Computed values

Formula, Symmetry, Case, Theory, Mean atomic volume [Å³/atom], observed
CaTiN2, "R-3m, no. 166", -, r2SCAN, 11.6, "CaTiN2 (Pmmn): volume = 13.41 Å³/atom (293 K, diffraction)"
CsK2Cu3As2, "R-3m, no. 166", at 2 GPa, r2SCAN, 24.4, -
Hf2SnSSe5, "P3m1, no. 156", -, rev-vdW-DF2, 25.4, -
KAsF6, R-3, -, MS-B86bl, 16.8, "volume = 14.17 Å³/atom (291 K, diffraction)"
Li4AuNI2, "Immm, no. 71", -, MS0, 20.9, -
Sn3GeS2Se6, Pm, -, rev-vdW-DF2, 25.1, -
Zn5S2SeTe2, "Cm, no. 8", -2% biaxial strain in the (001) plane, SevenNet-0 (machine-learned potential), 24.0, -
bismuth oxytelluride (Bi2O2Te), "I4/mmm, no. 139", -, PBEsol, 19.9, -
ZrMoS2Te2, "P-6m2, no. 187", -, rVV10, 24.4, -
In4AlN3Sb2, Imm2, -, PBEsol, 20.5, -
MgO, Fm-3m, +0.75% uniaxial strain along [111], r2SCAN, 9.3, unstrained MgO (Fm-3m): volume = 9.34 Å³/atom (diffraction)
InBr2I, "P6_3/mmc, no. 194", -, HSE06, 50.3, -
SrPdBr6, "R-3m, no. 166", -, r2SCAN, 34.3, -
Li2TlI3, "P-4m2, no. 115", -, PET-MAD-S 1.6 (machine-learned potential), 34.4, -
LiCa2AgBr6, "R3, no. 146", +4.5% uniaxial strain along [1-100], PBEsol, 28.0, -
calcite-type scandium orthoborate, -, -, r2SCAN, 10.1, volume = 9.93 Å³/atom (diffraction)